{"compound": "α-SrSi2", "method": "r²SCAN", "volume [Å³/atom]": 23, "expt.": "volume = 23.26 Å³/atom (diffraction)"}
{"compound": "monoclinic P4O3S6", "space_group": "P2_1/m, monoclinic", "system": "Mn dopant on a P site", "method": "the study of a defect in HSE06 (with r²SCAN+rVV10's lattice and size correction)", "defect's donor level by HSE06, below the conduction-band bottom [eV]": 3.63, "defect's acceptor level by HSE06, above the valence-band top [eV]": 1.52, "defect's deepest level by HSE06, from the nearer band edge [eV]": 1.52}
{"compound": "triclinic NaHf5Te10", "space_group": "P-1, triclinic", "method": "r²SCAN+rVV10", "formation energy [eV/atom]": -1.0}
{"compound": "Ca4GeN4", "space_group": "P21/c", "system": "interstitial Zn", "method": "r²SCAN, against HSE06's band edges", "defect's donor level, below the conduction-band bottom [eV]": 1.05, "defect's deepest level, from the nearer band edge [eV]": 1.05}
{"compound": "triclinic CoPd7Si8", "space_group": "P-1, triclinic", "method": "r²SCAN", "density [g/cm³]": 7.44, "energy above competing phases [meV/atom]": 35, "cohesive energy [eV/atom]": 4.91, "states at Fermi level [per eV per atom]": 0.24}
{"compound": "A15 Nb3Ge", "space_group": "Pm-3n, cubic", "system": "dilute solid solution of zinc", "method": "r²SCAN", "heat of solution of Zn [eV]": -0.11, "heat of solution of Zn at saturation [eV]": 0.27, "change of volume by one atom of Zn [Å³]": 0.3}
{"compound": "SiO2", "space_group": "I-42d", "system": "interstitial Li", "method": "r²SCAN", "volume that one added Li atom takes up [Å³]": 9.3, "change of the cell's net moment with one Li atom added [μB]": 0.00}
{"compound": "beta-MgMoO4", "system": "S in an interstitial position", "method": "r²SCAN, against HSE06's band edges", "defect's donor level, below the conduction-band bottom [eV]": 2.69, "defect's acceptor level, above the valence-band top [eV]": 3.73, "defect's deepest level, from the nearer band edge [eV]": 2.50}
{"compound": "hexagonal V5Ge3B", "space_group": "P6_3/mcm, hexagonal", "method": "r²SCAN", "largest atomic moment [μB]": 0.69, "magnetisation [T]": 0.00, "size of the spin polarisation at Fermi level [%]": 0.00, "lead of parallel spins over the best other order [meV per magnetic atom]": -4}
{"compound": "rhombohedral CaZrP2", "space_group": "R-3m, rhombohedral", "method": "HSE", "net magnetic moment [μB/atom]": 0.0}
{"compound": "monoclinic Ba2Hf3O8", "space_group": "C2/m, monoclinic", "method": "r²SCAN", "density [g/cm³]": 7.31, "energy above competing phases [meV/atom]": 104, "cohesive energy [eV/atom]": 7.11}
{"compound": "cubic Pd21Pb2P6", "space_group": "Fm-3m, cubic", "system": "H in an interstitial position", "method": "OFR2", "remark": "in a cell of 29 atoms", "binding energy of one added H atom [eV]": -0.32, "volume that one added H atom takes up [Å³]": 3.9}
{"compound": "hexagonal MgCo6Ge6", "space_group": "P6/mmm, hexagonal", "system": "(20-21) surface plane, no spin", "method": "r²SCAN", "surface energy [J/m2]": 1.6}
{"compound": "ilmenite-type LiNbO3", "system": "Al in an interstitial position", "method": "r²SCAN", "remark": "with one Li atom pushed out of its site", "voltage for one added Al atom [V]": 0.22, "volume that one added Al atom takes up [Å³]": -9.5}
{"compound": "tetragonal Ta2Mo3", "space_group": "I4/mmm, tetragonal", "method": "optB86b-vdW", "density [g/cm³]": 13.19, "energy above competing phases [meV/atom]": -4, "states at Fermi level [per eV per atom]": 0.57}
{"compound": "monoclinic Cu8Hg3WSi4Te8Se8", "space_group": "C2, monoclinic", "method": "r²SCAN+rVV10", "remark": "the magnetic order is undecided", "largest atomic moment [μB]": 0.91, "magnetisation [T]": 0.03, "size of the spin polarisation at Fermi level [%]": 73, "lead of parallel spins over the best other order [meV per magnetic atom]": 0.0}